Calculated properties

Compound  Space group  Case  Functional  Remark  IP [eV]  observed
β-Si3N4 (0001) surface  -  t_film = 4.4 Å  PBEsol+D3(BJ)  -  5.88  -
2H-MoTe2  No. 194  2D form, 3L  LDA  -  4.97  MoTe2 (P63/mmc): ionisation energy = 4.9 eV ((0001) face, photoemission)
CdTeMoO6  No. 113  2D form, 1-layer  GGA-PBE  -  7.97  -
In3Ga2As5  Cm  (11-20) surface, 6.3 Å film  GGA-PBEsol  -  4.97  -
SnS (010) surface  No. 62  t_film = 4.0 Å  GGA-PBE  -  5.06  SnS (Pnma): ionisation energy = 4.71 eV (single crystal, 300 K, XPS)
SnGeSe2  No. 26  2D form, 1-layer  LDA  doubtful  4.98  -
1T-HfSe2  P-3m1  sheet, 4 layers  PBE+D3(BJ)  -  5.43  -
LiBiO3 (11-20) surface  No. 167  t_film = 8.2 Å  GGA-PBE  -  7.20  -
InGaS3  R3c  (11-20) surface, 9.7 Å film  PW91  -  6.32  -
HfO2  P42/nmc  (100) surface, 5.4 Å film  r²SCAN  -  4.94  -
orthorhombic GeS  Pnma  sheet, 3 layers  LDA+SOC  -  5.12  GeS (orthorhombic layered, Pnma): ionisation energy = 5.74 eV (XPS)
MgPb4SnS6  P2/m  (110) surface, 7.2 Å film  HSE06  -  5.47  -